DFT results

* Li8ThSe6 in R-3: r2SCAN with spin–orbit coupling r2SCAN gap with the coupling 3.37 eV
* PbAcO2F in No. 11: r2SCAN with spin–orbit coupling r2SCAN gap with the coupling 2.91 eV
* Cs2ThTe3 in No. 12: r2SCAN with spin–orbit coupling r2SCAN gap with the coupling 2.24 eV
* scheelite LuNbO4 in No. 88: r2SCAN with spin–orbit coupling r2SCAN gap with the coupling 4.19 eV
* BaB2Te2S6 in No. 2: r2SCAN with spin–orbit coupling r2SCAN gap with the coupling 0.84 eV
* α-PbO: r2SCAN with spin–orbit coupling r2SCAN gap with the coupling 1.48 eV [experiment: band gap = 1.94 eV (an indirect gap, at 300 K, by optical absorption, on a single crystal)]
* PbBi2CdO6 in R3: r2SCAN with spin–orbit coupling r2SCAN gap with the coupling 2.12 eV
* Ca5P4 in Cmce: r2SCAN with spin–orbit coupling r2SCAN gap with the coupling 0.88 eV
* BiGaSnO5 in No. 15: r2SCAN with spin–orbit coupling r2SCAN gap with the coupling 2.04 eV
* K2Cu2HfS4 in No. 12: r2SCAN with spin–orbit coupling r2SCAN gap with the coupling 0.28 eV
* Cs3HF2 in No. 164: r2SCAN with spin–orbit coupling r2SCAN gap with the coupling 3.67 eV
* Pt5In2S6 in No. 14: r2SCAN with spin–orbit coupling r2SCAN gap with the coupling 0.27 eV